According to vdW-DF-C09, ScBN2 (space group Aem2) (on the lattice of GaBN2) has a calculated band gap of 0.94 eV.
According to MACE-MPA-0 (machine-learned potential), CrCsP2Se7 (space group C2) (+1% strain applied along the [100] axis) has an energy relative to the unstrained cell of 0.347 meV/atom and a uniaxial stress, positive in tension of 0.355 GPa.
According to GFN1-xTB (tight binding), Ge5Si (space group P-3m1) (-1% biaxial strain in the (0001) plane) has a volume of 23.7 Å³/atom.
According to DFT-r2SCAN, ilmenite NbLiO3 has a hole mass (harmonic mean over directions) of 1.886 m_e.
At the HSE06@PBE level, ZrHf3O8 (space group Amm2) shows a calculated band gap of 6.38 eV.
According to PW91, W2MoN3 (space group P3m1) (remark: doubtful: it includes the strain energy of another functional's geometry) has a formation energy of -0.37 eV/atom.
At the DFT-PBE level, ScLaO3 (space group P3m1) shows an electron effective mass of 1.04 m_e.
According to DFT-PBEsol, Al2O3 (space group C2/c) has a volume of 11.7 Å³/atom. Measurements on Al2O3 (R-3c) find a volume of 8.50 Å³/atom (diffraction).
According to SevenNet-l3i5 (machine-learned potential), GaInP2 (space group P-4m2) (at the lattice parameters of InGaAs2) (remark: without LO-TO splitting) has a highest zone-center phonon of 308 cm-1. Experiment gives unstrained GaInP2 (alloy, F-43m) a highest zone-centre phonon of 372 cm⁻¹ (infrared transmission).
At the DFT-PBE level, 6H-SiC (space group P63mc) (+2.4% biaxial strain in the (11-20) plane) shows an electron effective mass of 0.50 m_e. Experimentally, unstrained SiC (6H, P63mc) has an electron mass of 0.61 m_e.
At the DFT-PBE level, SrPbZr2O6 (space group I-42m) (+3% biaxial strain in the (001) plane) shows a calculated band gap of 3.26 eV.
According to DFT-PBE, Cu2O (space group Pn-3m) (+2.4% equibiaxial strain in (110), other strain components zero) has a mean distance to the nearest neighbour of 1.895 Å, a shortest distance from Cu to its first shell of neighbours of 1.893 Å and a longest distance from Cu to its first shell of neighbours of 1.898 Å.